Calculated properties

When antiperovskite Co$_3$InN is calculated with GGA-PBE, the magnetic moment per atom is 0.57 μ_B/atom.
We ran r²SCAN on ZrBeSi [P63/mmc] (+0.75% biaxial strain in the (10-10) plane) and found that its length of lattice vector c is 7.304 Å, its D$_{calc}$ is 4.832 g/cc, its mean nearest-neighbour (NN) spacing is 2.372 Å, its shortest bond length from Zr to its first coordination sphere is 2.810 Å, its longest Zr–neighbour distance in the first coordination sphere is 2.833 Å and its ε$_{zz}$ (z normal to the (10-10) plane) is -0.351 %. Experiment gives unstrained ZrBeSi (filled NiAs type, P63/mmc) a = 3.71, c = 7.19 Å (X-ray diffraction) and a density of 4.95 g/cm³ (X-ray diffraction).
When LaTaO4 [Cmc21] is calculated with MACE-MPA-0+D3(BJ) (machine-learned potential), the cell volume per atom is 13.8 Å³/atom. As measured, LaTaO4 (Cmc21) has a volume of 13.61 Å³/atom (diffraction).
When Ca$_2$BiTaO$_6$ [Pmm2] is calculated with rev-vdW-DF2, the D$_{calc}$ is 5.702 g/cc, the mean nearest-neighbour (NN) spacing is 2.060 Å, the unit-cell parameter a is 3.896 Å, the unit cell dimension b is 7.789 Å, the length of lattice vector c is 5.433 Å and the average distance from the Ca site to its 6 nearest neighbors is 2.509 Å.